Computed values

Task: estimate the PET-MAD-S 1.6+D3(BJ) (machine-learned potential) result for Bi4S3Te3 (space group C2/m).
Answer: volume 31.2 Å³/atom

Task: estimate the GFN1-xTB (tight binding) result for 21R-carborundum (space group R3m) (+1% equibiaxial strain in (11-20)).
Answer: volume 11.5 Å³/atom
In experiments on unstrained SiC (P3m1), the volume is 10.34 Å³/atom (diffraction).

Q: What does DFT (LDA) give for V4Zn5 (space group I4/mmm)?
A: The volume is 12.8 Å³/atom.
Measurements on it find a volume of 14.22 Å³/atom (diffraction).

Q: What does DFT-r2SCAN give for HfZr3O8 (space group C222)?
A: The volume is 14.2 Å³/atom.

Task: estimate the DFT-r2SCAN result for elemental selenium (Se) (space group Pbam) (P = 1 GPa).
Answer: volume 25.1 Å³/atom
Experimentally, Se (P21/c) at ambient pressure has a volume of 30.28 Å³/atom (diffraction).

Task: estimate the MACE-MPA-0 (machine-learned potential) result for GaAl5N3As3 (space group P3m1).
Answer: volume 16.0 Å³/atom

Task: estimate the PET-OMat-S (machine-learned potential) result for CeCrAsS (space group P4/nmm).
Answer: volume 20.5 Å³/atom

Q: What does PET-OMat-S (machine-learned potential) give for Cr3Si-type V3Ge (+0.75% uniaxial deformation along [001])?
A: The volume is 13.5 Å³/atom.
Experimentally, unstrained V3Ge (Pm-3n) has a volume of 13.61 Å³/atom (diffraction).

Q: What does DFT-r2SCAN give for LiNbO3-type lithium metatantalate?
A: The volume is 10.5 Å³/atom.
Experimentally, it has a volume of 10.57 Å³/atom (293 K, diffraction).

Task: estimate the DFT-PBEsol result for cubic ZrO2 (space group Fm-3m).
Answer: volume 10.9 Å³/atom
Experimentally, it has a volume of 11.34 Å³/atom (diffraction).

Task: estimate the MACE-MPA-0 (machine-learned potential) result for barium silicide (BaSi2) (space group R-3m).
Answer: volume 26.4 Å³/atom
As measured, BaSi2 (P-3m1) has a volume of 25.20 Å³/atom (diffraction).

Task: estimate the PET-OMAD-S (machine-learned potential) result for defect chalcopyrite CdAl2Te4 (space group I-4).
Answer: volume 31.6 Å³/atom